Computed values

HSEsol run on SiGe (C2/m), under -1% of biaxial strain in the (11-20) plane ({110} on the underlying cubic axes) finished: theoretical largest Eg near the Fermi energy = 0.891 eV, theoretical gap between the highest occupied and lowest unoccupied levels = 0.891 eV [measured: Si0.5Ge0.5 (alloy, amorphous): optical gap 1.43 eV (film, hydrogenated a-Si,Ge:H, about 50 at.% Ge, magnetron sputtered, Tauc plot)]
r2SCAN meta-GGA run on PbSnSTe (R3m) finished: CBM effective mass = 0.14 m₀
PBE0@PBE run on InGaAlAs3 (Imm2), (010) surface, 8.3 Å film finished: theoretical direct band gap = 2.392 eV
rSCAN run on FePt2Ni (P4/mmm) finished: DOS near EF (about ±0.4 eV) = 0.906 states/eV per atom, degree of spin polarisation around EF = -61.45 %, maximum spin magnetic moment on a single atom = 3.247 μB
GGA-PBE run on SrPb3 (Pm-3m) finished: mean atomic volume = 32.3 A^3/atom [measured: SrPb3 (P4/mmm): volume 30.84 Å³/atom (diffraction)]
GGA-PBEsol run on o-YMO (100) surface, 11.2 Å film finished: average nearest-neighbour interatomic distance = 1.973 angstrom, slab thickness d between the centres of the outermost atoms = 10.09 angstrom, shortest interatomic distance = 1.846 angstrom
r2SCAN meta-GGA run on Zr3TeS2 (R32) finished: mean atomic volume = 20.2 A^3/atom
GGA-PBEsol run on lonsdaleite (carbon), (0001) slab, 10.4 Å film, hydrogen-capped finished: valence band maximum below the vacuum level = 3.23 eV
DFT-LDA run on boron monoarsenide (Fmm2), 2D sheet, 2 layers (remark: doubtful: the cell's symmetry or starting geometry may have kept it from a lower structure) finished: electron affinity (EA) = 4.47 eV
HSE06@PBE run on disodium molybdate (Fd-3m) finished: theoretical largest Eg near the Fermi energy = 6.290 eV, theoretical gap between the highest occupied and lowest unoccupied levels = 6.290 eV [measured: optical gap 4.57 eV (absorption edge from [F(R)hv]^2 plot, UV-Vis diffuse reflectance)]
GGA-PBEsol run on PdAu2Cu3Sn6 (R3) finished: mean atomic volume = 20.0 A^3/atom
MACE-MPA-0 (machine-learned potential) run on RuNiSi2 (P21) finished: bulk modulus = 199 GPa